First-principles data

Q: What does DFT (r2SCAN) give for ReSSe (R3m, no. 160) (fixed WSSe cell)?
A: The calculated band-gap energy is 0.00 eV.
In experiments on unstrained ReSSe (alloy, P-1), the optical gap is 1.39 eV (exciton peak in optical absorption).

Q: What does DFT (PBEsol) give for ZrTi5 (P-6m2, no. 187) (uniaxially strained by +2% along [11-20])?
A: The calculated band-gap energy is 0.00 eV.

Task: estimate the HSE06@PBE result for alpha-MgSO4 ((001) biaxial strain, ε = -0.5%).
Answer: calculated band-gap energy 7.95 eV

Task: estimate the HSE03 result for BaAg2ZrTe4 (Cmm2, no. 35) (uniaxially strained by +1% along [100]).
Answer: calculated band-gap energy 1.76 eV

Task: estimate the DFT (PBEsol) result for beta-LiAl (Fd-3m, no. 227) ((111) biaxial strain, ε = +1%).
Answer: calculated band-gap energy 0.00 eV
In the lab, unstrained LiAl (NaTl type, Fd-3m) shows a band gap of 0 eV (metallic, no gap).

Task: estimate the DFT (PBEsol) result for CdPb4Se5 (I-4m2, no. 119).
Answer: calculated band-gap energy 0.52 eV

Task: estimate the GW (G0W0 from PBE) result for NaCl-type LiH.
Answer: calculated band-gap energy 4.85 eV

Task: estimate the DFT (PBE) result for Bi2AlRuO6 (R3, no. 146).
Answer: calculated band-gap energy 0.00 eV

Q: What does DFT (r2SCAN) give for Pb2HfZrO6 (R3m, no. 160)?
A: The calculated band-gap energy is 3.51 eV.

Task: estimate the PBE0@PBE result for Na2Hf3Cl8 (R3m, no. 160).
Answer: calculated band-gap energy 1.67 eV

Task: estimate the AM05 result for In2Ga3N5 (R3m).
Answer: calculated band-gap energy 0.25 eV
Experimentally, In2Ga3N5 (alloy, P63mc) has a band gap of 2.05 eV (film, optical transmission).

Q: What does HSE06@PBE give for zinc-blende CdSe (F-43m, no. 216)?
A: The calculated band-gap energy is 1.37 eV.
When it is measured, the band gap is 1.7 eV (sphalerite, 300 K, direct).

Task: estimate the hybrid DFT (HSE06) result for NaTaS3 (R3c, no. 161).
Answer: calculated band-gap energy 1.44 eV

Task: estimate the r2SCAN+D3(BJ) result for ScYO3 (Cm, no. 8).
Answer: calculated band-gap energy 4.37 eV
When ScYO3 (amorphous) is measured, the band gap is 6.0 eV (film).

Task: estimate the DFT (PBEsol) result for CuInO2 (P3m1, no. 156) (at 4 gigapascals).
Answer: calculated band-gap energy 0.00 eV

Q: What does HSE06@PBE give for Al4P3As (Amm2, no. 38) (fixed Ga4P3As cell)?
A: The calculated band-gap energy is 2.05 eV.

Task: estimate the HSE06@PBE result for Na2LaYO4 (C2/m, no. 12).
Answer: calculated band-gap energy 5.52 eV

Q: What does DFT (r2SCAN) give for chalcopyrite AgInSe2 (I-42d)?
A: The calculated band-gap energy is 0.37 eV.
In experiments on AgInSe2 (I-42d), the band gap is 1.24 eV (chalcopyrite, direct).

Q: What does DFT (PBE) give for TiTa2NbO8 (C2/m) (on the lattice of TiV2NbO8)?
A: The calculated band-gap energy is 0.00 eV.

Q: What does optB88-vdW give for HfSn3O8 (I-42m, no. 121) (at 7.5 gigapascals)?
A: The calculated band-gap energy is 2.20 eV.

Task: estimate the DFT (PBE) result for marcasite-type RuAs2 ((001) biaxial strain, ε = +3%).
Answer: calculated band-gap energy 0.48 eV
Experimentally, unstrained RuAs2 (Pnnm) has a band gap of 0.69 eV (powder, temperature-dependent resistivity).

Task: estimate the PBE+D3 result for CdSiN2 (R3m, no. 160) (at 16 gigapascals).
Answer: calculated band-gap energy 0.00 eV

Task: estimate the r2SCAN+D3(BJ) result for GeSi4C5 (I-4m2) (-1.2% uniaxial strain along [110]).
Answer: calculated band-gap energy 1.54 eV

Q: What does GLLB-SC give for Mg5ZnO6 (P31m) (+3% biaxial strain in the (10-10) plane)?
A: The calculated band-gap energy is 5.86 eV.